Computed values

Formula  Symmetry  System  Theory  Remark  Result  experiment
orthorhombic Sc-Zn-Sn compound Sc6Zn5Sn(010) slab  Cmmm  7.1 Å film  DFT (LDA)  -  DOS within ~0.2 eV of EF 1.011 states/eV per atom  -
bcc Ta(311) slab  -  3.5 Å film  hybrid DFT (HSE06)  -  calculated energy gap 0.00 eV  bulk Ta (Im-3m): band gap = 0 eV (a metal, no gap)
monoclinic zirconium tin sulfide ZrSnS4  P21/m  nanosheet, 2 layers  rVV10  -  ionization potential (IP) 6.77 eV  -
BaCaCdAsBi  Cmc21  -  DFT (PBEsol)  doubtful: the gap is so narrow that the bands may be inverted  effective mass of electrons 0.29 m0  -
rutile RuO2  -  Br_O, 1 in 16  MS2  -  DOS within ~0.4 eV of EF 0.537 states/eV per atom  -
monoclinic Cu2CdSnSeTe3  Cm  -  DFT (r2SCAN)  -  length of lattice vector a 8.699 Å; unit-cell parameter b 8.712 Å; lattice parameter c 7.444 Å  -
tetragonal Be-Nb compound Be12Nb  I4/mmm  neutral Nb_Be (12-fold site), 52-atom cell, Nb-rich  vdW-DF3-opt2  doubtful: it includes the strain energy of another functional's geometry  energy of formation 3.72 eV  -
monoclinic Cu-Al compound CuAl11  C2/m  -  SevenNet-l3i5 (machine-learned potential)  -  bulk modulus B0 74 GPa  -
triclinic Au2GeBi2(110) slab  P-1  7.7 Å film  PBEsol+D3(BJ)  -  work function φ 4.01 eV  -
monoclinic In4Ga4SeTe7  Pm  neutral Se_Ga (site 3 of 4), 32-atom cell, from the pure elements  PET-MAD-S 1.6 (machine-learned potential)  doubtful: it includes the strain energy of another functional's geometry  energy of formation 1.97 eV  -
trigonal Pt-Ni-Cu-Al compound PtNi3Cu2Al4  P3m1  -  hybrid DFT (HSE06)  doubtful: it includes the strain energy of another functional's geometry  formation energy from the elements -0.47 eV per atom  -
TiWP2  P-3m1  (10-10) surface, 11.0 Å film  hybrid DFT (HSE06)  doubtful: it includes the strain energy of another functional's geometry  surface energy γ 1.79 J/m²  -